First-principles data

We ran DFT (r2SCAN) on K$_3$PaNp$_2$O$_9$ in No. 164 and found that its volume is 15.9 Å³/atom. We ran DFT (r2SCAN) on SrRuAs$_2$ in No. 129 and found that its volume is 22.3 Å³/atom. When C$_{11}$H$_9$AgCl$_4$N$_2$O$_2$ in No. 4 is calculated with r2SCAN+rVV10, the volume is 11.6 Å³/atom. We ran DFT (r2SCAN) on ScAg$_2$Si$_2$ in No. 139 and found that its volume is 17.4 Å³/atom. We ran DFT (r2SCAN) on kasolite (PbUSiO$_6$·H$_2$O) and found that its volume is 12.6 Å³/atom. When Pt$_2$Cu$_3$Ga in No. 15 is calculated with DFT (r2SCAN), the volume is 13.3 Å³/atom. When Pb$_2$LaUS$_6$ in No. 146 is calculated with r2SCAN+rVV10, the volume is 27.9 Å³/atom. When Rb$_3$Bi$_2$Cl$_6$F$_3$ in No. 164 is calculated with r2SCAN+rVV10, the volume is 27.0 Å³/atom. When Ca$_2$AgHgF$_8$ in No. 2 is calculated with DFT (r2SCAN), the volume is 13.8 Å³/atom. We ran DFT (r2SCAN) on BaPd$_3$Cu$_2$ in No. 191 and found that its volume is 18.1 Å³/atom. When LiV2(PO4)3 in P21/c is calculated with r2SCAN+U, the volume is 11.6 Å³/atom. Experiment gives it a volume of 11.44 Å³/atom (diffraction). When Ba$_2$CrZrO$_6$ in No. 139 is calculated with r2SCAN+U, the volume is 13.3 Å³/atom. When BaSr2Ga4 in Immm is calculated with DFT (r2SCAN), the volume is 30.3 Å³/atom. When Pt$_4$Cu$_5$ in No. 139 is calculated with DFT (r2SCAN), the volume is 13.2 Å³/atom. We ran DFT (r2SCAN) on KBa$_2$P$_5$O$_{15}$ in No. 7 and found that its volume is 14.9 Å³/atom. Experimentally, it has a volume of 14.83 Å³/atom (diffraction). We ran DFT (r2SCAN) on TlBaClF$_4$ in No. 12 and found that its volume is 24.6 Å³/atom.